Task: estimate the PET-OMat-S (machine-learned potential) result for Fe2Cr2TiZr (space group Amm2).
Answer: volume 13.7 Å³/atom

Task: estimate the MACE-MPA-0 (machine-learned potential) result for TlAuNAs (space group R3m) (at 3 GPa) (remark: doubtful: it relaxed to a cell whose proportions differ from the given one's by over 8%).
Answer: volume 20.4 Å³/atom

Q: What does GGA-PBEsol give for CoNi3Cu2Sn2 (space group Pm) (+0.8% biaxial strain in the (010) plane)?
A: The volume is 12.9 Å³/atom.

Task: estimate the r2SCAN meta-GGA result for SrC2N2S2 (space group C2/c).
Answer: volume 19.2 Å³/atom
In the lab, it shows a volume of 19.12 Å³/atom (diffraction).

Task: estimate the r2SCAN meta-GGA result for Ti2Sr2Sb2OF2 (space group I4/mmm).
Answer: volume 19.7 Å³/atom

Task: estimate the PET-OMAD-S (machine-learned potential) result for Ni6GeSi (space group P4/mmm) ((001) in-plane biaxial strain of -1%).
Answer: volume 10.5 Å³/atom

Task: estimate the GFN1-xTB (tight binding) result for beta-trisilicon tetranitride (space group P6_3/m) ((0001) in-plane biaxial strain of -2.4%).
Answer: volume 11.0 Å³/atom
In experiments on unstrained Si3N4 (P63/m), the volume is 10.39 Å³/atom (200 K, diffraction).

Q: What does SevenNet-l3i5 (machine-learned potential) give for TiNbO4 (space group Cmmm)?
A: The volume is 11.5 Å³/atom.

Q: What does PBEsol+U+SOC give for cubic perovskite lead zirconium oxide?
A: The volume is 14.2 Å³/atom.
As measured, PbZrO3 (Pbam) has a volume of 14.25 Å³/atom (300 K, diffraction).

Q: What does MACE-MPA-0 (machine-learned potential) give for NbCu3Se2S2 (space group Cmm2) ((001) in-plane biaxial strain of -0.5%)?
A: The volume is 22.3 Å³/atom.

Task: estimate the MACE-MPA-0 (machine-learned potential) result for Nb5CN4 (space group P-6m2) (at 12 GPa).
Answer: volume 10.7 Å³/atom

Q: What does MACE-MPA-0 (machine-learned potential) give for Nb3V3S8 (space group Pm) (+2.4% biaxial strain in the (100) plane)?
A: The volume is 18.8 Å³/atom.

Task: estimate the PBE+D3 result for CuAu-ordered Ga2PAs (space group P-4m2).
Answer: volume 22.0 Å³/atom

Q: What does WC give for full-Heusler Fe2VSi?
A: The volume is 10.9 Å³/atom.
Experiment gives it a volume of 11.15 Å³/atom (diffraction).

Q: What does GGA-PBE give for Ga5CoTi (space group P4/mmm) (under uniaxial strain of -2% in the [001] direction)?
A: The volume is 15.4 Å³/atom.

Task: estimate the GGA-PBEsol result for Nb3TaCN3 (space group Pmm2) (under uniaxial strain of -0.5% in the [001] direction).
Answer: volume 10.8 Å³/atom

Task: estimate the GGA-PBE result for cubic double perovskite barium ferromolybdate.
Answer: volume 13.4 Å³/atom
In the lab, it shows a volume of 13.13 Å³/atom (diffraction).

Q: What does GGA-PBEsol give for Zr2HfSiO8 (space group Pmmm)?
A: The volume is 11.5 Å³/atom.

Q: What does GGA-PBEsol give for KLiCrCl6 (space group F-43m)?
A: The volume is 22.9 Å³/atom.

Q: What does GGA-PBEsol give for NbMo (space group Cmmm)?
A: The volume is 16.4 Å³/atom.

Task: estimate the GGA-PBEsol result for HgZnTe2 (space group P-4m2).
Answer: volume 31.2 Å³/atom

Task: estimate the GGA-PBEsol result for YNbO4 (space group Cmmm) (at 2.5 GPa).
Answer: volume 13.0 Å³/atom
Measurements on YNbO4 (C2/c) at ambient pressure find a volume of 12.22 Å³/atom (diffraction).

Task: estimate the AM05+U result for Ti2PbBaO6 (space group Pmm2).
Answer: volume 12.7 Å³/atom

Q: What does r2SCAN meta-GGA give for Ni3IrSi4 (space group Pm) ((010) in-plane biaxial strain of +0.75%)?
A: The volume is 12.6 Å³/atom.